At the DFT-HSE06 level, MnTiSe2 (No. 164) shows a calculated band-gap energy of 1.24 eV. According to r2SCAN+U, C-type CrP3O9 (No. 9) has a calculated band-gap energy of 3.58 eV. According to DFT-r2SCAN, Ba3As6P8 (No. 12) has a density of 3.69 g/cm3, an energy relative to the most stable decomposition products of 49 meV/atom and a cohesive energy (E_coh) of 3.52 eV atom⁻¹. According to DFT-r2SCAN, TaCo2Ni7 (No. 129) has a density of 10.53 g/cm3, an energy relative to the most stable decomposition products of 35 meV/atom, a cohesive energy (E_coh) of 5.11 eV atom⁻¹ and a density of states at the Fermi level of 0.74 per eV per atom. According to DFT-r2SCAN, LuHfHO3 (P21) has a density of 9.36 g/cm3 and an energy relative to the most stable decomposition products of 36 meV/atom. At the DFT-HSE06 level, RbAlO2 (Fd-3m) shows a total magnetic moment per atom of 0.00 μB/atom. At the r2SCAN+rVV10 level, K3TaMn2P4 (No. 8) shows a max. AM spin splitting of 1.10 eV, a mean altermagnetic spin-splitting energy ⟨ΔE⟩ of 0.398 eV and a stabilization energy of the best altermagnetic state over the best non-altermagnetic state of 0.1 meV per magnetic atom. According to DFT-PBE, Eu2Os3B5 (No. 5) has a density of 10.73 g/cm3, an energy relative to the most stable decomposition products of -51 meV/atom, a cohesive energy (E_coh) of 6.44 eV atom⁻¹ and a density of states at the Fermi level of 0.73 per eV per atom. When YOF (R-3m) is measured, the band gap is 7.2 eV (powder). When YOF (phase not stated) is measured, the density is 5.18 g/cm³. At the r2SCANh level, YOF (P21/c) (no spin) shows a calculated minimum direct energy gap of 6.58 eV and a density of 4.86 g/cm3. At the DFT-r2SCAN level, EuCuSn2 (No. 63) shows an average volume per atom of 24.4 Å³ per atom. According to DFT-r2SCAN, MnNi5Cu3Zn (No. 8) has a density of 8.93 g/cm3, a cohesive energy (E_coh) of 4.03 eV atom⁻¹ and a density of states at the Fermi level of 0.577 per eV per atom. At the DFT-HSE06 level, Na2CuInBr6 (No. 146) shows a calculated minimum direct energy gap of 2.64 eV. According to r2SCANh, Cs2NbSCl5 (No. 107) has a total magnetic moment per atom of 0.00 μB/atom. According to DFT-r2SCAN, Sr7Co2O10 (No. 71) has a formation enthalpy of -2.54 eV atom⁻¹. At the DFT-r2SCAN level, SrRh6As4 (No. 139) shows a total magnetic moment per atom of 0.00 μB/atom. According to a learned potential, on a structure that the potential relaxed and DFT didn't, Sr2OsO6 (Cmcm) has a volume of the MLFF-optimized structure without DFT optimization of 12.52 Å³ per atom, an energy of formation ΔEf from a machine-learned interatomic potential at the geometry optimized with that potential rather than DFT of -2.018 eV atom⁻¹ and an energy relative to competing phases from a machine-learning potential, on a geometry optimized with the potential but not with DFT of 12 meV/atom. According to DFT-r2SCAN, Sc2Bi (No. 139) has a bulk modulus of 65 GPa. At the DFT-PBEsol level, BaZnS2 (No. 62) shows a total magnetic moment per atom of 0.00 μB/atom. At the DFT-PBE level, DyRh2Be2 (No. 164) shows a density of 8.06 g/cm3 and a density of states at the Fermi level of 0.39 per eV per atom. At the r2SCAN+rVV10 level, Sb3As (No. 146) shows a calculated minimum direct energy gap of 0.74 eV. At the DFT-r2SCAN level, Li3OF (No. 63) shows a formation enthalpy of -2.35 eV atom⁻¹. According to DFT-r2SCAN, MgNi3B2 (No. 180) has a bulk modulus of 208 GPa. According to r2SCAN+U, FeThI5Br (No. 9) has a density of 4.92 g/cm3 and an energy relative to the most stable decomposition products of 19 meV/atom. At the DFT-r2SCAN level, alpha-CaAlF5 shows a density of 2.94 g/cm3, an energy relative to the most stable decomposition products of 5 meV/atom and a cohesive energy (E_coh) of 5.46 eV atom⁻¹. At the DFT-r2SCAN level, GaAl2BO6 (No. 31) shows a formation enthalpy of -2.76 eV atom⁻¹. At the DFT-r2SCAN level, Li2ZrAs2 (No. 164) shows a formation enthalpy of -1.03 eV atom⁻¹. At the r2SCAN+rVV10 level, LiH4BO4 (P2) shows an interlayer sliding barrier of 20.10 meV/Å² and an interlayer sliding barrier (at the harder gap if there are two) of 20.10 meV/Å². At the r2SCAN+rVV10 level, Os2Sb3AsTe2 (No. 2) shows a formation enthalpy of -0.11 eV atom⁻¹. In the lab, RbIO4 (I41/a) shows a density of 3.918 g/cm³ (tetragonal H0_4). At the rev-vdW-DF2 level, scheelite-type RbIO4 shows a density of 4.02 g/cm3 and an energy relative to the most stable decomposition products of 119 meV/atom. As measured, Ta2O5 (phase not stated) has a density of 7.8 g/cm³. As measured, Ta2O5 (rhombic) has a cohesive energy of 7.1745 eV per atom (0 K). According to DFT-r2SCAN, Ta2O5 (Pmmn) has a density of 7.59 g/cm3, an energy relative to the most stable decomposition products of 14 meV/atom and a cohesive energy (E_coh) of 7.38 eV atom⁻¹. According to r2SCAN+rVV10, La2O3Te (No. 9) has a total magnetic moment per atom of 0.00 μB/atom. According to DFT-r2SCAN, BaMnN2 (Cmce) has an average volume per atom of 16.1 Å³ per atom.